First-principles data

| formula | symmetry | functional | remark | mean atomic volume [Å³/atom] | experimental value |
|---|---|---|---|---|---|
| CrIn2O6 | P-31m | PW91 | - | 12 | - |
| Hg4SeS3 | P-43m | Stillinger-Weber (force field) | - | 26 | - |
| WSnTe3Se | C2/m | PET-OMAD-S (machine-learned potential) | doubtful: it relaxed to a cell whose proportions differ from the given one's by over 8% | 31 | - |
| C40 CrSi2 | P6222 | DFT-r2SCAN | - | 12 | volume = 12.02 Å³/atom (diffraction) |
| MoTaCN | P3m1 | DFT-r2SCAN | - | 11 | - |
| ordered Sr0.75Ca0.25Se | Pm-3m | DFT-PBEsol | - | 29 | - |
| strontium titanate (SrTiO3) | Amm2 | DFT-PBE | - | 12 | SrTiO3 (Pm-3m): volume = 11.85 Å³/atom (diffraction) |
| TiZr2HfSi3Ge | Pm | PET-OMAD-S (machine-learned potential) | - | 17 | - |
| hexagonal molybdenum ditelluride | - | r²SCAN+rVV10 | - | 26 | volume = 24.96 Å³/atom (diffraction) |
| chalcopyrite ZnSnP2 | I-42d | MACE-MPA-0 (machine-learned potential) | - | 23 | - |
| RuNiSi2 | P4/mmm | DFT-PBEsol | - | 12 | - |
| WRuO5 | Amm2 | CHGNet 0.3.0 (machine-learned potential) | - | 14 | - |
| TaMo | Cmmm | PET-OMAD-S (machine-learned potential) | - | 16 | - |
| silica (SiO2) | Cc | non-SCC DFTB (tight binding) | - | 14 | volume = 14.65 Å³/atom (diffraction) |
| rock-salt indium nitride | - | DFT-PBE | - | 13 | InN (P63mc): volume = 15.39 Å³/atom (diffraction) |
| InAgMg6 | P4/mmm | DFT-PBE | - | 22 | - |